Li2SnS3 in Cc
functional: r2SCAN
calculated band gap: 2.49 eV
experimental value: Li2SnS3 (monoclinic, C2/c): band gap 2.38 eV

V11Ru in Immm, (001)-oriented surface, 18.7 Å film
functional: r2SCAN+SOC
remark: doubtful: it includes the strain energy of another functional's geometry
specific surface energy: 2.85 J m⁻²

MoRu4Al3 in P4/mmm, neutral Al-on-Ru antisite, 32-atom cell
functional: r2SCAN+D3(BJ)
remark: doubtful: the average over energy may be far from the value at the Fermi level itself, and can even change the other way
near-Fermi-level density of states (DOS, window half-width ≈ 0.4 eV): 0.304 states/eV per atom

NbSn4S6Se4 in P3m1
functional: rVV10
near-Fermi-level density of states (DOS, window half-width ≈ 0.4 eV): 0.226 states/eV per atom

Ag2HgSiS4 in I-42m, Hg-site Sb, 1 in 4
functional: TASK
remark: doubtful: the moment doesn't fit the electron count, so bands are partly filled on this k-mesh
total spin magnetic moment of the cell: 0.753 μB
maximum spin magnetic moment on a single atom: 0.269 μB

Co2Pt, (001) surface slab, about 11 Å thick, with Ni for the outermost Co
functional: PBEsol
work function φ: 5.26 eV

ScNi2Al in Fm-3m, (110)-oriented surface, 8.5 Å film
functional: r2SCAN
work function φ: 3.91 eV

LaMn6Sn4Ge2 in P6/mmm
functional: PBEsol
formation energy per atom: -0.21 eV atom⁻¹

Ba3LaAu4 in P4/mmm
functional: PBEsol
near-Fermi-level density of states (DOS, window half-width ≈ 0.4 eV): 0.733 states/eV per atom

La7In in Fm-3m, In-site Pb, 1 in 4
functional: LDA
remark: doubtful: it includes the strain energy of another functional's geometry
substitution energy: -0.26 eV

TiMo8 in C2/m, (100)-oriented surface, 6.0 Å film
functional: EAM (force field)
specific surface energy: 2.81 J m⁻²

SnS2 in R-3m
functional: TASK
electron band mass: 0.65 m₀

ordered Cd0.25Zn0.75Te in R3m, Cd-site Al, 1 in 4
functional: optB88-vdW
remark: doubtful: it includes the strain energy of another functional's geometry
substitution energy: 0.54 eV

MgCu2Zn10 in P-1, Cu-site Pt (site 2 of 2), 1 in 4
functional: r2SCAN+rVV10
near-Fermi-level density of states (DOS, window half-width ≈ 0.4 eV): 0.260 states/eV per atom

Sn4PtS8Se2 in Cm, P substituting for Se (site 2 of 2), 1 in 4
functional: PBEsol+SOC
total spin magnetic moment of the cell: 0.995 μB
maximum spin magnetic moment on a single atom: 0.214 μB
largest orbital moment magnitude on any atom: 0.005 μB

WPt3 in P6_3/mmc, W-site Ta, 1 in 6
functional: r2SCAN+SOC
near-Fermi-level density of states (DOS, window half-width ≈ 0.4 eV): 0.529 states/eV per atom

Nb4InC2P in P-6m2, P-site As, 1 in 4
functional: HSE06
near-Fermi-level density of states (DOS, window half-width ≈ 0.4 eV): 0.333 states/eV per atom

Fe9Ge in C2/m, (010)-oriented surface, 4.0 Å film
functional: HSE12s
magnetic moment: 2.86 μB/atom

WPtNi in I4mm, (100)-oriented surface, 6.8 Å film
functional: vdW-DF-cx
work function φ: 4.62 eV

MgTe in P4_2/mnm, (100)-oriented surface, 11.6 Å film
functional: TASK
E_vac − E_VBM: 6.50 eV

tetragonal BaWO4
functional: r2SCAN
formation energy per atom: -2.88 eV atom⁻¹
experimental value: formation enthalpy -402 kcal/mol (298 K)

Hf3Zr2TiN6 in P-3m1, P substituting for N (site 3 of 3), 1 in 24
functional: r2SCAN+D3(BJ)+SOC
remark: doubtful: it includes the strain energy of another functional's geometry
substitution energy: 3.03 eV

AgCd2GaS4 in Pmn2_1, S-site C (site 1 of 3), 1 in 16
functional: RS-DDH
calculated occupied-unoccupied gap: 1.251 eV
total spin magnetic moment of the cell: 2 μB
maximum spin magnetic moment on a single atom: 0.650 μB

Al2GeSe in I-42d
functional: PBEsol
Debye temperature from elastic constants: 336.1 K

ordered Ba0.2Ca0.8Te0.6Se0.4 in Cm
functional: AK13
directional harmonic mean hole mass ⟨1/mh*⟩⁻¹: 0.583 m₀

NbVSb4 in Cm, (010)-oriented surface, 5.4 Å film
functional: PBEsol
work function φ: 4.38 eV

CsLaTe2 in R3m, Te-site S (site 1 of 2), 1 in 14
functional: r2SCAN+D4
calculated widest DOS gap near the Fermi level EF: 2.098 eV
calculated occupied-unoccupied gap: 2.098 eV

CoPt in P-1
functional: r2SCAN
volume per atom: 13.3 Å³/atom
experimental value: CoPt (P4/mmm): volume 13.34 Å³/atom (diffraction)

ordered Mg0.5Cd0.25Hg0.25Se in P3m1, (11-20)-oriented surface, 4.3 Å film
functional: r2SCAN+SOC
remark: doubtful: it includes the strain energy of another functional's geometry
specific surface energy: 0.32 J m⁻²

Mn in P63/mmc, (0001) surface, 9.9 Å film
functional: HSE06
remark: doubtful: it includes the strain energy of another functional's geometry
specific surface energy: 3.14 J m⁻²

Cd2Zn2S3Se in R3m, neutral S-on-Se antisite, 32-atom cell
functional: HISS
calculated widest DOS gap near the Fermi level EF: 2.700 eV
calculated occupied-unoccupied gap: 2.700 eV

BaFeCoP2 in I-4m2, (100) surface, 3.7 Å film
functional: HSE06
calculated band gap: 0.00 eV